Simulation summary

Compound, Space group, Theory, Formation energy from the elements [eV atom⁻¹], experiment
tetragonal NaMn2AsO, P4mm, r2SCAN meta-GGA, -1.04, -
delafossite CoPdO2, -, r2SCAN+U, -1.00, -
orthorhombic MgMoO4, Cmcm, r2SCAN meta-GGA, -2.48, "MgMoO4 (C2/m): formation enthalpy = -1400 kJ/mol (298 K, Kubaschewski's thermochemical tables)"
orthorhombic Cs2Tl3I5Br2, Pmmm, r2SCAN+rVV10, -1.02, -
Cd2Ni3F12, R-3, r2SCAN+U, -2.16, -
Bi2MgPtO6, P21/c, r2SCAN meta-GGA, -1.44, -
tetragonal YPt2Si2, P4/nmm, r2SCAN meta-GGA, -1.17, -
ThTi2H6, R-3m, r2SCAN meta-GGA, -0.56, -